First-principles data

ReSSe in R3m, rhombohedral / PBE+D3(BJ) / formation energy -0.27 eV per atom
CuAu-ordered AlGaAs2 / TPSS / theoretical band gap Eg 1.13 eV
cinnabar (HgS) in P3_221, trigonal / PBE+D3(BJ) (remark: without LO-TO splitting) / top zone-centre optical mode 322 cm-1; vs experiment: highest zone-centre phonon 342 cm⁻¹ (Raman and infrared spectroscopy)
NaAlH4 in I41/a / PBE+D3(BJ) / mean atomic volume 10.8 Å^3/atom; vs experiment: volume 11.92 Å³/atom (diffraction)
Zn4S3Te in Cm, monoclinic / LDA / electron effective mass m* 0.15 mₑ
Sb4S3Te3, 2D sheet, +1% biaxial strain in its plane / GGA-PBE / electron effective mass m* 0.15 mₑ
Pt4Bi7Sb in R3, rhombohedral / revTPSS / electronic DOS in a window of about ±0.4 eV centered on the Fermi energy 0.341 states/eV per atom
AgPS2 in R-3 / PET-MAD-S 1.6 (machine-learned potential) / K0 33 GPa
Ru3Si in Fm-3m, cubic / SevenNet-l3i5 (machine-learned potential) (remark: without LO-TO splitting) / top zone-centre optical mode 226 cm-1
GaSbAs2 in R3m, rhombohedral / GGA-PBEsol (remark: without LO-TO splitting) / top zone-centre optical mode 224 cm-1
PdRuFe4 in Cmme, +2.4% biaxial strain in the (001) plane / GGA-PBE / a-axis length 2.981 Å / b 4.396 Å / c-axis lattice parameter 24.47 Å / density 8.924 g/cm^3 / mean nearest-neighbor separation 2.471 Å / shortest center-to-vertex distance in the Pd coordination polyhedron 2.612 Å
PbRuSe4 in Cmmm, orthorhombic / LDA (remark: doubtful: it includes the strain energy of another functional's geometry) / formation energy 0.11 eV per atom
AgCuAl2 in P-6m2, -0.5% biaxial strain in the (0001) plane / GGA-PBEsol / perpendicular strain ε⊥ along the (0001) normal 0.291 %
MoPAs in Cm, +2.4% uniaxial strain along [100] / r²SCAN / longest Mo bond length in the first coordination shell 3.238 Å / average transverse strain -0.469 %
CaSrZr2O6 in Pmm2, orthorhombic / GGA-PBE (remark: doubtful) / direction-averaged hole mass mh (harmonic mean) 1.819 mₑ
rutile ZnF2 / revPBE / mean atomic volume 12.6 Å^3/atom; vs experiment: volume 11.56 Å³/atom (293 K, diffraction)